Calculated properties

intermetallic GdPd3 (space group Pm-3m, cubic) by LAK -> lattice constant a 4.219 Å; vs experimental value: a = 4.092 Å (cubic AuCu3 type, 300 K, powder X-ray diffraction)
Pd2ZrGa (space group Fm-3m) by HSEsol -> formation energy -0.9 eV per atom
Cs2Cd3Te4 (space group Ibam) by HSE06+D3 -> lattice constant a 6.628 Å, lattice constant b 12.918 Å, lattice constant c 15.203 Å; vs experimental value: a = 6.667, b = 13.01, c = 15.39 Å (diffraction, on the paper's own axes)
calcium iridium oxide CaIrO3 (space group Cmcm, orthorhombic) by r2SCAN+D3 -> theoretical band gap 0.0 eV; vs experimental value: band gap 0.34 eV (post-perovskite, resistivity)
LiAl(PO4)(OH) (space group P-1) by r2SCAN0 -> formation energy -2.6 eV per atom
gallium antimonide GaSb by LDA (remark: without LO-TO splitting) -> highest zone-center phonon 225 cm⁻¹; vs experimental value: highest zone-centre phonon 226 cm⁻¹ (by Raman scattering, on a bulk sample)
antifluorite Mg2Pb by revTPSS -> bulk modulus 40 GPa; vs experimental value: bulk modulus 38.6 GPa
2H-SnS2 (space group P-3m1) by r2SCAN+rVV10 -> static dielectric constant 13; vs experimental value: static permittivity 6.2 (along c)
K6Yb3P5S20 (space group C2/c) by BLYP -> lattice constant a 28.297 Å, lattice constant b 13.205 Å, lattice constant c 26.458 Å, cell angle β 118.59 degrees
C15 ZrZn2 (space group Fd-3m) by BLYP -> magnetic moment 0.3 μB per atom; vs experimental value: saturation moment per atom 0.0567 μB (cubic Laves C15, extrapolated to zero temperature and zero field)
rutile SnO2 by rev-vdW-DF2 -> bulk modulus 183 GPa; vs experimental value: bulk modulus 203 GPa (polycrystal, 293 K, adiabatic)
C15 LuFe2 by LAK -> spin moment of Lu 0.57 μB, spin moment of Fe 2.87 μB; vs experimental value: ordered moment 1.7 μB (C15 cubic Laves, for Fe, neutron diffraction)
LuCo3B2 (space group P6/mmm) by PBE+D3 -> volume 10 Å³ per atom; vs experimental value: volume 10.77 Å³/atom (diffraction)
orthorhombic FeSi2 by revPBE+D3 -> longitudinal speed of sound 8.77 km/s, transverse speed of sound 5.33 km/s, Debye temperature 768 K; vs experimental value: Debye temperature 613 K (calorimetric)
intermetallic GdIn3 (space group Pm-3m, cubic) by optB88-vdW -> lattice constant a 4.662 Å; vs experimental value: a = 4.61 Å (AuCu3 type, X-ray diffraction)
titanite-type CaSi2O5 by RPBE -> isotropic shear modulus 76.8 GPa, isotropic Young's modulus 197 GPa, isotropic Poisson's ratio 0.282, elastic constant C11 218 GPa, elastic constant C12 78.8 GPa, elastic constant C13 77.4 GPa
uranium boride UB4 (space group P4/mbm, tetragonal) by revPBE -> formation energy -0.5 eV per atom; vs experimental value: formation enthalpy -245.7 kJ/mol (298 K)
cesium manganese bromide CsMnBr3 (space group P6_3/mmc, hexagonal) by r2SCAN+rVV10 (remark: in its own antiferromagnetic order) -> magnetic moment 0.0 μB per atom
Co3Al2Si3O12 (space group Ia-3d, cubic) by HSE06 (remark: in its own antiferromagnetic order) -> magnetic moment 0.0 μB per atom
cubic CeO2 by MS2 -> TO phonon at Γ 267 cm⁻¹; vs experimental value: zone-centre TO phonon 275 cm⁻¹ (fluorite)
zinc-blende HgSe (space group F-43m) by LDA -> bulk modulus 58 GPa; vs experimental value: bulk modulus 53.8 GPa
AlB2-type YB2 by r2SCANh -> volume 12 Å³ per atom; vs experimental value: volume 11.98 Å³/atom (diffraction)
Tl4Ta2S11 (space group P-1) by r2SCAN+rVV10, corrected for spin-orbit coupling -> theoretical band gap 1.5 eV
B1 RbCl by HSE06+D3 -> theoretical band gap 6.4 eV; vs experimental value: band gap 8.29 eV
MnPd (space group Pm-3m) by r2SCAN+rVV10 -> spin moment of Mn 4.09 μB; vs experimental value: MnPd (P4/mmm): ordered moment 4.4 μB (for Mn, neutron diffraction)
HoPt2 (space group Fd-3m) by LAK -> volume 19 Å³ per atom; vs experimental value: volume 18.19 Å³/atom (diffraction)
lithium indium sulfide LiInS2 (space group Pna2_1, orthorhombic) by B3LYP -> theoretical least direct gap 3.47 eV; vs experimental value: band gap 3.59 eV (298 K)
pyrochlore AgSbO3, on the r2SCAN structure by mBJ -> theoretical least direct gap 1.75 eV; vs experimental value: band gap 2.3 eV (powder, spectroscopic ellipsometry)
strontium tin selenide Sr2SnSe5 (space group P2_12_12, orthorhombic) by vdW-DF2 -> volume 30 Å³ per atom; vs experimental value: volume 26.99 Å³/atom (293 K, diffraction)
hcp Mg (space group P6_3/mmc, hexagonal) by AM05 (remark: the same as without the splitting, since it has no polar mode) -> highest phonon at Γ with LO-TO splitting 256 cm⁻¹
alunite (KAl3(SO4)2(OH)6) by LAK -> theoretical band gap 6.5 eV
inverse spinel MgIn2S4 (space group Imma, orthorhombic) by RPBE -> isotropic shear modulus 25.3 GPa, isotropic Young's modulus 66.4 GPa, isotropic Poisson's ratio 0.314